Computed values

Crystal  Space group  System  Method  Volume [Å³/atom]  expt.
Ba2LaNbO6  C2/m, monoclinic  ε_biax = +2% in the (001) plane  PBEsol  16.3  unstrained Ba2LaNbO6 (C2/m): volume 15.61 Å³/atom (300 K, diffraction)
ordered MnSe0.5Te0.5  P-6m2, hexagonal  ε_biax = +2.4% in the (0001) plane  PBE  21.7  -
scandium sesquioxide  Pbcn, orthorhombic  -  PET-MAD-S 1.6+D3(BJ) (machine-learned potential)  11.2  Sc2O3 (Ia-3): volume 11.96 Å³/atom (diffraction)
chalcopyrite ZnGeAs2  I-42d  +1.5% uniaxial strain along [001]  LDA  22.2  unstrained ZnGeAs2 (I-42d): volume 22.40 Å³/atom (diffraction)